At the DFT (r2SCAN) level, ZnMgPd10 (C2/m) shows an electronic DOS in a window of about ±0.4 eV centered on the Fermi energy of 1.056 states/eV per atom.
At the MACE-MPA-0 (machine-learned potential) level, PdCoTi4 (P4/mmm) shows an enthalpy of formation of -0.4 eV atom⁻¹.
At the hybrid DFT (HSE06) level, Ag2CdSiSe4 (Pmn21) shows a maximum phonon frequency at Γ (simulation cell) of 430.6 cm⁻¹.
At the DFT (PBEsol) level, SiGe9 (I-4m2) shows a bulk modulus K of 70 GPa.
According to N12, Ta2YLaO8 (P2) (remark: doubtful: it includes the strain energy of another functional's geometry) has an enthalpy of formation of -3.2 eV atom⁻¹.
According to HSE03, C11b PdTi2 has an electronic DOS in a window of about ±0.2 eV centered on the Fermi energy of 0.506 states/eV per atom and a Fermi velocity averaged over the Fermi surface of 5.190 10⁵ m/s.
According to DFT (PBEsol), CaTe3 (Aea2) has a softest optical mode frequency at q = 0 (negative if unstable) of -57.21 cm⁻¹.
At the PET-OMAD-S (machine-learned potential) level, Ga4InAgS4Se4 (P-42m) (under +2.25% shear between [110] and [001]) shows an energy difference ΔE with respect to the unstrained lattice of 0.742 meV atom⁻¹ and a τ_shear of 0.460 GPa.
According to DFT (r2SCAN), CsCl-type InPd has an electronic DOS in a window of about ±0.4 eV centered on the Fermi energy of 0.314 states/eV per atom.
At the hybrid DFT (HSE06) level, AuIn (Pm-3m) shows an electronic DOS in a window of about ±0.2 eV centered on the Fermi energy of 0.400 states/eV per atom and a Fermi velocity averaged over the Fermi surface of 12.66 10⁵ m/s.
At the hybrid DFT (HSE06) level, NbTaTi2N4 (I4/mmm) shows a computed band-gap energy of 0.0 eV.
According to DFT (r2SCAN), MgSc2ZrN4 (I-42m) has a static relative permittivity of 12.
According to DFT (PBEsol), In5AsSb4 (Cm) has a softest optical mode frequency at q = 0 (negative if unstable) of 36.11 cm⁻¹.
At the DFT (PBEsol) level, W2HfN (Cmmm) shows an electronic DOS in a window of about ±0.2 eV centered on the Fermi energy of 0.707 states/eV per atom, a Fermi velocity averaged over the Fermi surface of 3.542 10⁵ m/s, a direction-averaged Drude plasma frequency of 4.921 eV and a ρ_0λ averaged over transport directions of 9.838 10⁻¹⁶ Ω m².
At the DFT (r2SCAN) level, PtTiSSe3 (P3m1) shows a computed band-gap energy of 0.0 eV.
At the HISS+SOC level, monoclinic tungstia (P21/c) (at 5 GPa) shows a computed band-gap energy of 3.9 eV. In the lab, WO3 (P21/c) at ambient pressure shows a band gap of 2.7 eV.
At the DFT (r2SCAN) level, Sr2Al4Te5Se3 (P1) shows a bulk modulus K of 28 GPa.
According to PET-MAD-S 1.6+D3(BJ) (machine-learned potential), Te2As2S (R-3m) has a stiffness matrix element C44 of 15.09 GPa and a VRH Poisson's ratio of 0.244.
At the r2SCAN+D3(BJ)+SOC level, ZnAu4Hf (P-1) shows a computed band-gap energy of 0.0 eV.
At the MACE-MPA-0 (machine-learned potential) level, GaCuNiSr (R3m) shows an average volume per atom of 21 Å3/atom.
At the DFT (PBEsol) level, BiAgSTe (R3m) (remark: doubtful: the gap is so narrow that the bands may be inverted) shows an electron effective mass of 0.22 m_0.
At the DFT (r2SCAN) level, MoHgF6 (R-3m) (remark: doubtful: two programs disagree under PBEsol) shows an average volume per atom of 19 Å3/atom.
According to r2SCAN+D3(BJ), CoAsO4 (C2/m) (at 2 GPa) has a longest Co–neighbour distance in the first coordination sphere of 1.902 angstrom and a relative volume variation of -3.925 %.
At the r2SCAN+D3(BJ) level, AlLaLi2O4 (I-42m) ((110) biaxial strain, ε = +2.4%) shows an energy difference ΔE with respect to the unstrained lattice of 7.064 meV atom⁻¹ and a mean in-plane stress (negative in compression) of 4.059 GPa.
At the SevenNet-0 (machine-learned potential) level, Al4AgNi2Co (P4/mmm) (remark: without LO-TO splitting) shows a maximum zone-center phonon frequency (no LO-TO splitting) of 326 cm⁻¹.
According to DFT (PBEsol), VHf3CN3 (Pmmm) has an elastic Debye temperature θ_D of 569.6 K.
At the AK13 level, Bi2YNaO6 (R3) (remark: doubtful) shows an electron effective mass of 0.72 m_0.
At the RS-DDH level, GeIBr2 (C2/m) (at 4 GPa) shows a computed band-gap energy of 3.4 eV.
At the DFT (r2SCAN) level, LaN2 (C2/c) shows an EPC constant λ of 0.490 and a mean free path of electrons at 300 K of 4.623 nm.
At the Stillinger-Weber (force field) level, Zn5S3SeTe (R3m) (+3% (10-10) biaxial strain, out-of-plane dimension fixed) shows an energy difference ΔE with respect to the unstrained lattice of 23.69 meV atom⁻¹ and a mean in-plane stress (negative in compression) of 5.153 GPa.
According to hybrid DFT (HSE06), pyrochlore-type scandium pyrosilicate (at 4 GPa) has an average volume per atom of 9 Å3/atom. Experimentally, Sc2Si2O7 (C2/m) at ambient pressure has a volume of 11.47 Å³/atom (diffraction).
According to r2SCAN+SOC, SnGe3Si6 (R3m) ((0001) biaxial strain, ε = +1.2%) has an average volume per atom of 23 Å3/atom.